According to LDA, AgCs<sub>2</sub>Cl<sub>7</sub> (I4/mmm) has a lowest optical phonon at the zone centre (negative if imaginary) of 43.98 cm⁻¹. At the HSE06 level, HfSc<sub>2</sub>N<sub>2</sub> (Immm) shows an elastic Debye temperature of 547.4 K. According to DD-PBE0, ZrAuGa (F-43m) (+1.5% uniaxial strain along [001]) has a calculated band gap of 0.70 eV. According to GW (G0W0 from HSE06), K<sub>2</sub>CsBr<sub>3</sub> (Immm) (pressurized to 6 GPa) has a calculated smallest direct gap of 7.467 eV. According to HSE06, VAu<sub>3</sub>SSe<sub>3</sub> (R3m) (with the lattice vectors of Ag<sub>3</sub>VSSe<sub>3</sub>) has a calculated smallest direct gap of 1.479 eV. According to PBEsol, Cs2MoOF5 (I4mm) has a lowest optical phonon at the zone centre (negative if imaginary) of 40.31 cm⁻¹. At the PBEsol+D3(BJ) level, InZn<sub>4</sub>La (Cmmm) (with the lattice vectors of LaCu<sub>4</sub>In) shows a density of states within about 0.2 eV of the Fermi level of 0.281 states/eV per atom. According to rVV10, Sn<sub>3</sub>GeS<sub>2</sub>Se<sub>6</sub> (P3m1) (under biaxial strain of -0.8% in the (0001) plane) has an energy relative to the unstrained cell of 1.094 meV/atom and a mean in-plane stress, positive in tension of -0.888 GPa. At the HSE06 level, 2H-GaCuO<sub>2</sub> shows a calculated band gap of 2.45 eV. Experiment gives GaCuO2 (delafossite) an optical gap of 3.6 eV (direct absorption edge). At the rVV10 level, BiIn3S2Te4 (R3m) shows a calculated band gap of 0.00 eV. At the r2SCAN level, orthorhombic BeSiN2 (Pna21) (-0.8% biaxial strain in the (001) plane) shows an energy relative to the unstrained cell of 2.075 meV/atom and a mean in-plane stress, positive in tension of -5.065 GPa. At the HISS+SOC level, HfPdNi2Ge2 (P4mm) (+1% biaxial strain in the (001) plane) shows a density of states within about 0.2 eV of the Fermi level of 0.601 states/eV per atom. At the PBEsol level, Pb4Ge2SeTe5 (P3m1) shows a mean electron effective mass of 0.12 electron masses. According to HSE06, Y<sub>3</sub>MgC (Pm-3m) (remark: without LO-TO splitting) has a highest zone-center phonon frequency of 260 cm⁻¹. At the r2SCAN level, GaRhZr<sub>4</sub> (I422) shows a resistivity at 300 K of 73.4 μΩ cm. At the SCAN+rVV10 level, W<sub>3</sub>Nb<sub>2</sub>Mo (P4/mmm) shows a density of states within about 0.2 eV of the Fermi level of 0.397 states/eV per atom. According to HSE06, Heusler AlCu<sub>2</sub>Ti (under biaxial strain of +2% in the (110) plane) (remark: without LO-TO splitting) has a highest zone-center phonon frequency of 297 cm⁻¹. According to PET-OMat-S+D3(BJ) (machine-learned potential), In3AlAs4 (R3m) has a lowest optical phonon at the zone centre (negative if imaginary) of 34.40 cm⁻¹. At the PBEsol level, YBiO4 (P2/c) (remark: doubtful) shows a static dielectric constant of 27.0. According to WC, NiB (Pnma) (remark: doubtful: it includes the strain energy of another functional's geometry) has a formation energy of -0.29 eV per atom. Experiment gives NiB (Cmcm) a formation enthalpy of -46 kJ/mol, or -0.2384 eV/atom (quoted from thermochemical reference data). At the r²SCAN+SOC level, MgZnCdGe3As6 (P1) shows a volume of 24.2 Å³ per atom. At the PBEsol level, SrB<sub>2</sub>C<sub>2</sub> (I4/mcm) (remark: doubtful: the gap is so narrow that the bands may be inverted) shows a mean electron effective mass of 0.78 electron masses. At the HSE06 level, Ta<sub>2</sub>AgLiO<sub>6</sub> (R3) shows a volume of 11.6 Å³ per atom. At the HISS level, Zr2TiVN4 (P3m1) shows a density of states within about 0.2 eV of the Fermi level of 0.347 states/eV per atom.